Calculated properties

1. orthorhombic AgPdSrBa in Amm2, No. 38, (001) in-plane biaxial strain of +2%, no out-of-plane cell relaxation: r²SCAN+SOC density of states within about 0.2 eV of the Fermi level 0.507 states/eV per atom, mean Fermi velocity 4.949 10⁵ m/s, energy relative to the unstrained cell 5.498 meV/atom, mean in-plane stress, positive in tension 1.345 GPa
2. tetragonal NiZr₂As₄ in P4̄m2, No. 115: OFR2 density of states within about 0.2 eV of the Fermi level 0.304 states/eV per atom
3. hexagonal Zr₂Hf₃Sc in P6̄2m, No. 189: HSE formation energy -0.02 eV/atom
4. hexagonal ScRbTe₂ in P6₃/mmc, No. 194: GGA-PBEsol hole mass (harmonic mean over directions) 0.312 m_e, shear modulus (Hill average) 18.83 GPa, Young's modulus (Hill average) 47.34 GPa, elastic constant C11 54.92 GPa, elastic constant C12 21.00 GPa
5. monoclinic Nb₂MoTaTi₂C₆ in C2, No. 5, biaxial ε∥ = -1.5%, (001) plane: r²SCAN lowest optical phonon at the zone centre (negative if imaginary) 86.31 cm⁻¹
6. cubic platinum digermanide (PtGe₂) in Fm3̄m, No. 225: r²SCAN+SOC density of states within about 0.2 eV of the Fermi level 0.359 states/eV per atom
7. tetragonal Al₃Co₂Cu in P4/mmm, No. 123: HISS density of states within about 0.2 eV of the Fermi level 0.212 states/eV per atom, shear modulus (Hill average) 116.0 GPa, Young's modulus (Hill average) 283.7 GPa, elastic constant C11 336.5 GPa, elastic constant C12 103.4 GPa, elastic constant C13 116.7 GPa
8. orthorhombic PNO₂F₆ in Cmmm, No. 65: HSE06+D3 theoretical band gap 5.34 eV
9. orthorhombic Ni₄Pt₂Mn₂Fe in Immm, No. 71: BLYP (remark: not the ground state) density of states within about 0.4 eV of the Fermi level 1.334 states/eV per atom, spin polarisation near the Fermi level 12.37 %, largest spin moment on one atom 2.859 μB
10. AgAuTlBiCl6 in R3: LDA electron effective mass 0.70 m_e
11. monoclinic Rb₂K₂NaF₅ in C2/m, No. 12: HSE06+BSE binding energy of the lowest direct exciton 1.465 eV, energy of the lowest bright exciton 6.458 eV, refractive index at 589 nm with excitons 1.470
12. monoclinic Al₂Ga₂PAs₃ in Cm, No. 8: r²SCAN (remark: without LO-TO splitting) highest zone-center phonon 409 cm-1
13. orthorhombic CaSr₅GeO₈ in Immm, No. 71: SevenNet-0+D3(BJ) (machine-learned potential) volume 16.2 Å³/atom
14. orthorhombic RuNO₂F₆ in Cmmm, No. 65, at 6 GPa: MS1 magnetic moment 0.30 μB/atom
15. hexagonal chromium(II) sulfide (CrS) in P6₃/mmc, No. 194: MACE-MPA-0 (machine-learned potential) (remark: not the ground state) volume 14.3 Å³/atom [expt.: volume = 14.81 Å³/atom (diffraction)]
16. trigonal SnZr₂S₅Se in P3m1, No. 156, at 3 GPa: r²SCAN+D3(BJ) volume 21.6 Å³/atom
17. monoclinic Co₃FeCa₂Si₂P₂ in C2, No. 5, biaxial ε∥ = +1.2%, (001) plane: optB88-vdW volume 14.9 Å³/atom
18. trigonal Ga₂InN₃ in P3m1, No. 156, (0001) in-plane biaxial strain of +2.4%, no out-of-plane cell relaxation: HSE theoretical band gap 1.41 eV
19. monoclinic Ga₄Mo₂Ti₅Hf in C2/m, No. 12, biaxial ε∥ = +0.8%, (001) plane: r²SCAN lowest optical phonon at the zone centre (negative if imaginary) 86.34 cm⁻¹
20. monoclinic ordered MgTe₀.₅S₀.₅ in Cm, No. 8: r²SCAN theoretical band gap 2.55 eV
21. MgCuAl in Imma, at 20 GPa: r²SCAN volume 13.3 Å³/atom
22. trigonal B₃Al₃P₂Sb₄ in P3m1, No. 156: r²SCAN formation energy 0.24 eV/atom
23. monoclinic Sc₄S₄TeSe in C2/m, No. 12: PET-MAD-S 1.6 (machine-learned potential) bulk modulus 53 GPa
24. monoclinic Sn₃HgPb₂Se₆ in C2/m, No. 12, -3% uniaxial deformation along [010], cell otherwise fixed: HSE theoretical smallest direct gap 0.643 eV
25. monoclinic Zn₂CdMgSeS₃ in Cm, No. 8: r²SCAN volume 22.5 Å³/atom
26. orthorhombic CuNb in Cmcm, No. 63, keeping the NbIr lattice: HISS+SOC density of states within about 0.2 eV of the Fermi level 0.646 states/eV per atom, mean Fermi velocity 3.597 10⁵ m/s
27. hexagonal InAgZr in P6₃/mmc, No. 194: rev-vdW-DF2 (remark: doubtful: it includes the strain energy of another functional's geometry) formation energy -0.20 eV/atom
28. Nb4B2SnO in P-6m2: GGA-PBEsol volume 13.9 Å³/atom
29. NaAuF4 in C2/m: r²SCAN theoretical band gap 2.66 eV
30. CuAl2-type CuIn₂ in I4/mcm, No. 140, +3% shear deformation between [001] and [100]: HSE lowest optical phonon at the zone centre (negative if imaginary) 68.05 cm⁻¹
31. tetragonal ZnPd₃Mg₂ in P4/mmm, No. 123: optB88-vdW formation energy -0.69 eV/atom
32. triclinic Zn₂Ge₂P₂SbAs in P1, No. 1, biaxial ε∥ = +1.6%, (001) plane: HSE theoretical band gap 1.05 eV